Calculated properties

Task: estimate the DFT (PBE) result for wurtzite AlP.
Answer: computed widest gap near the Fermi level 1.946 eV and computed gap between filled and empty levels 1.946 eV
In experiments on AlP (zincblende, F-43m), the band gap is 2.45 eV (298 K, indirect).

Q: What does MACE-MPA-0 (machine-learned potential) give for CoIrGa6 in Pmn2_1, no. 31?
A: The transverse speed of sound in a polycrystal is 2.472 km/s and the elastic Debye temperature is 320.8 K.

Q: What does HSE06@PBE give for the (100) surface of ordered GaP0.5As0.5 in C2/m, no. 12 (13.1 Å thin film)?
A: The computed band gap is 0.70 eV.
Measurements on bulk GaP0.5As0.5 (alloy, F-43m) find a band gap of 2.0 eV (300 K).

Q: What does PBE+D3 give for Cd replacing Al (Cd_{Al}) (site 2 of 2) in Al5GaN6 in P31m, no. 157 (6.67% Cd doping)?
A: The computed widest gap near the Fermi level is 3.019 eV and the computed gap between filled and empty levels is 0.000 eV.

Task: estimate the DFT (PBE) result for the (001) surface of Ti2NbN3 in Immm, no. 71 (13.7 Å thin film).
Answer: surface energy 2.42 J/m²

Q: What does DFT (PBEsol) give for Fe replacing Mn (Fe_{Mn}) (site 1 of 2) in tetragonal spinel Mn3O4 (1/12 substitution)?
A: The lattice constant a is 5.677 Å, the lattice constant c is 9.247 Å, the mean distance from the doped site to its 4 nearest neighbours is 1.915 Å and the change in volume per atom is -1.011 %.

Q: What does MACE-MPA-0+D3(BJ) (machine-learned potential) give for a neutral O interstitial in rock-salt BaSe in Fm-3m (32-atom cell, Ba-rich)?
A: The defect formation energy is -1.12 eV.

Task: estimate the PET-OMat-S (machine-learned potential) result for ordered Sn0.5Si0.5C in P3m1, no. 156.
Answer: lowest optical phonon at the zone centre (negative if imaginary) 86.76 cm⁻¹

Task: estimate the DFT (r2SCAN) result for the (100) surface of Pd2Au3Ag in C2/m, no. 12 (9.3 Å thin film).
Answer: surface energy 1.09 J/m²

Task: estimate the revPBE result for a (110) thin film of ZnSe (ca. 10 Å thick, outermost selenium exchanged for oxygen).
Answer: electron affinity 4.52 eV

Q: What does r2SCAN+SOC give for a (110) film of AgCuNiSn (about 9 Å thick, with Au for the outermost Sn)?
A: The density of states within about 0.2 eV of the Fermi level is 0.459 states/eV per atom.

Q: What does DFT (r2SCAN) give for Ti6C5N in C2/m?
A: The density of states within about 0.4 eV of the Fermi level is 0.172 states/eV per atom.

Task: estimate the DFT (r2SCAN) result for the (10-10) surface of Hf2TiC3 in P-3m1, no. 164 (8.3 Å thin film).
Answer: work function 3.69 eV

Task: estimate the PBE+D3(BJ) result for a two-dimensional (2D) nanosheet of HfSnS2Se2 in C2/m, no. 12 (N = 2 layers).
Answer: work function 5.89 eV

Q: What does PET-OMAD-S (machine-learned potential) give for Pb3S2Se in I4/mmm, no. 139?
A: The bulk modulus is 51 GPa.

Task: estimate the rev-vdW-DF2 result for I replacing S (I_{S}) (site 1 of 2) in Sn3S2Se4 in Cm, no. 8 (1/6 substitution).
Answer: substitution energy -0.10 eV

Q: What does DFT (r2SCAN) give for the (010) surface of Zr4CN3 in C2/m (4.8 Å film)?
A: The density of states within about 0.2 eV of the Fermi level is 0.613 states/eV per atom.

Q: What does rev-vdW-DF2 give for vanadium replacing Mo in ordered Ta0.5Nb0.5MoAl6 in Pmmm, no. 47 (1/4 substitution) (remark: doubtful: it includes the strain energy of another functional's geometry)?
A: The substitution energy is -0.28 eV.

Q: What does DFT (r2SCAN) give for the (0001) surface of Ni3S2 in R32 (7.1 Å film)?
A: The density of states within about 0.2 eV of the Fermi level is 0.971 states/eV per atom.

Task: estimate the SCAN result for SrZrPd2Sb2 in R3m, no. 160 (remark: doubtful: it includes the strain energy of another functional's geometry).
Answer: energy of formation -1.00 eV per atom

Task: estimate the DFT (r2SCAN) result for low quartz (SiO2).
Answer: volume 12.6 Å³ per atom
Experimentally, it has a volume of 12.58 Å³/atom (298 K, diffraction).

Q: What does DFT (r2SCAN) give for CsH2AsO4 in P21/m?
A: The mean distance from As to its 4 nearest neighbours is 1.693 Å.

Task: estimate the SevenNet-l3i5 (machine-learned potential) result for In replacing Ru (In_{Ru}) in 4H-BaRuO3 (1/8 substitution).
Answer: substitution energy -1.04 eV

Task: estimate the DFT (r2SCAN) result for the (10-11) surface of SnP3 in R-3m, no. 166 (16.3 Å thin film).
Answer: density of states within about 0.2 eV of the Fermi level 0.171 states/eV per atom